[optB88-vdW] 2H-SiC (P63mc), at 5 GPa: volume = 10.5 Å³ per atom; vs measured: SiC (P63mc) at ambient pressure: volume 10.34 Å³/atom (diffraction)
[SevenNet-0 (machine-learned potential)] CoMgO3 (R-3): volume = 9.7 Å³ per atom
[optB86b-vdW] trigonal Te (P3221), +0.5% uniaxial strain along [1-100]: volume = 33.4 Å³ per atom; vs measured: unstrained Te (P3121): volume 33.94 Å³/atom (diffraction)
[PET-MAD-S 1.6 (machine-learned potential)] Nb2SnGeO8 (Cmm2): volume = 12.2 Å³ per atom